Simulation summary

Formula, Symmetry, System, Method, Remark, Result, experiment
ordered InP0.8As0.2 (11-20), "R-3m, #166", 5.8 Å film, DFT-PBEsol, -, DOS within ~0.2 eV of EF 0.664 states/eV per atom, -
titanium gallium germanide Ti2GaGe3, -, "thin (010)-oriented layer, about 11 Å thick (on the ordered crystal's own axes), with Zr for the outermost Ti", DFT (r2SCAN), -, DOS within ~0.2 eV of EF 0.531 states/eV per atom, -
CrPt2Ni, P4/mmm, -, r2SCAN+SOC, -, DOS within ~0.4 eV of EF 0.969 states/eV per atom; largest local spin magnetic moment μ_spin 3.108 μB; largest magnitude of the atomic orbital moment μL 0.045 μB, -
Au9Sn, C2/m, "(010) surface, 6.2 Å film", hybrid DFT (HSE06), -, work function Φ 4.83 eV, -
manganese nickel sulfide MnNi3S4, "P-43m, #215", "Se_S, 1 in 16", MS-PBEl, -, DOS within ~0.4 eV of EF 0.573 states/eV per atom, -
Sc3VRu4 intermetallic, "P4/mmm, #123", "(110) slab, 10.9 Å film", GAM, -, calculated energy gap 0.00 eV, -
Ti2Cr2AlGa11, Fmm2, -, MACE-MPA-0 (machine-learned potential), -, K0 97 GPa, -
Cs3NaTe4, Immm, "(010) surface, 16.1 Å film", r2SCAN+D3(BJ), doubtful: it includes the strain energy of another functional's geometry, specific surface energy 0.38 J m⁻², -
LaTiO3 (lanthanum titanium trioxide), "C2/m, #12", -, DFT (r2SCAN), -, calculated energy gap 0.00 eV, "LaTiO3 (phase not stated): band gap 0.2 eV (Mott insulating phase, approximate)"
MnRuNiGa intermetallic, "F-43m, #216", "neutral Ni_Ga, 32-atom cell", DFT (r2SCAN), -, M_tot per cell 35 μB; largest local spin magnetic moment μ_spin 3.591 μB, -
Cu2Rh2Al7 intermetallic, "C2/m, #12", -, DFT (r2SCAN), -, volume per atom 14.1 Å^3/atom, -
TaTiFe intermetallic, "Imma, #74", -, r2SCAN+rVV10, -, volume per atom 14.9 Å^3/atom, -
palladium nickel germanide PdNi2Ge2, "Pm, #6", "(010) slab, 5.5 Å film", hybrid DFT (HSE06), doubtful: it includes the strain energy of another functional's geometry, specific surface energy 1.51 J m⁻², -
CuSiO3 (copper metasilicate), "P21/m, #11", "Sn_Cu, 1 in 6", r2SCAN+rVV10, not the ground state, calculated max. energy gap near EF 0.895 eV; calculated E_LUMO − E_HOMO 0.000 eV, "undoped CuSiO3 (dehydrated dioptase, R-3): band gap 3.52 eV (powder, 300 K, UV-VIS reflectance)"
Ti3Cu3O, Fd-3m, "Ag substituting for Cu (6-fold site), 1 in 12", mBEEF, doubtful: it includes the strain energy of another functional's geometry, substitutional energy 0.58 eV, -
magnesium zirconium niobium nitride Mg4ZrNb3N8, "R-3m, #166", "Pb_Nb, 1 in 6", rev-vdW-DF2, -, DOS within ~0.4 eV of EF 0.286 states/eV per atom, -
W2Pt3Pd intermetallic, "Pmm2, #25", "(110) slab, 6.8 Å film", DFT (r2SCAN), -, DOS within ~0.2 eV of EF 0.674 states/eV per atom, -
lithium silver oxide Li3AgO4, "Pmmm, #47", -, hybrid DFT (HSE06), doubtful: it includes the strain energy of another functional's geometry, enthalpy of formation -0.82 eV atom⁻¹, -
IrCo4Cu3Al8 intermetallic, "Pmm2, #25", -, DFT-PBEsol, -, DOS within ~0.4 eV of EF 0.397 states/eV per atom; DOS spin polarization near EF 4.18 %; largest local spin magnetic moment μ_spin 0.280 μB, -
Rh4CoGa5, P4/mmm, "(110) surface, 4.2 Å film", DFT-PBEsol, -, specific surface energy 1.74 J m⁻², -
BiSeI (bismuth selenoiodide), "P21/m, #11", "isolated sheet, 1 layer", HSE06+D3, -, IP 6.56 eV, "BiSeI (Pnma): ionisation energy 6.3 eV (approximate, BiOI contamination on sample surface)"
ordered In0.5Ga0.5Se, "P3m1, #156", "isolated sheet, 2 layers", PET-OMAD-S+D3(BJ) (machine-learned potential), -, cleavage energy Ecl 0.53 J m⁻², -
GaAl4P2As3, Imm2, -, PET-OMat-S (machine-learned potential), without LO-TO splitting, top zone-centre optical mode 435 cm⁻¹, -
Ru3RhAl4 intermetallic, "P4/mmm, #123", -, DFT (LDA), -, DOS within ~0.2 eV of EF 0.610 states/eV per atom, -
ordered NbWS3.5Te0.5, "P3m1, #156", "Sb_Nb (3-fold site), 25% Sb", rev-vdW-DF2, -, DOS within ~0.4 eV of EF 0.376 states/eV per atom, -
ordered CuAl0.5Ga0.5Se0.5Te1.5, "Cm, #8", -, PBEsol+D3(BJ), -, calculated energy gap 0.00 eV, -
MgHfZrZn, P4mm, "(110) surface, 8.7 Å film", r2SCAN+SOC, -, calculated energy gap 0.00 eV, -
As14Be2Te19, P1, far pair, r2SCAN+D3(BJ)-ATM+SOC, doubtful: it includes the strain energy of another functional's geometry, pair interaction energy (negative = attractive) -2.494 eV, -
TiWRu3Co3 intermetallic, "P-4m2, #115", "neutral Co_Ru (next to 6 Co, 2 Ru, 2 Ti and 2 W), 32-atom cell", HSEsol, -, DOS within ~0.4 eV of EF 0.642 states/eV per atom, -
Ca2MnO4, -, "(010) film, about 14 Å thick (on the ordered crystal's own axes)", PBEsol+U, -, largest local spin magnetic moment μ_spin 3.147 μB, -
SiO2 (silica), "P1, #1", "Mg_Si (site 2 of 4), 1 in 8", TASK, -, strong-absorption edge at α = 10 × 10⁴ cm⁻¹ 10.46 eV; reflectance at 589 nm 2.846 %; n(589 nm) 1.220; k (589 nm) 0.307; n(193 nm) 1.368; k (193 nm) 0.010, -
manganese tin sulfide MnSnS4, "P2/m, #10", "isolated sheet, 3 layers", PBEsol+DMFT, -, largest local d moment surviving at long times in the paramagnet 3.129 μB; maximum equal-time d-shell moment 3.366 μB, -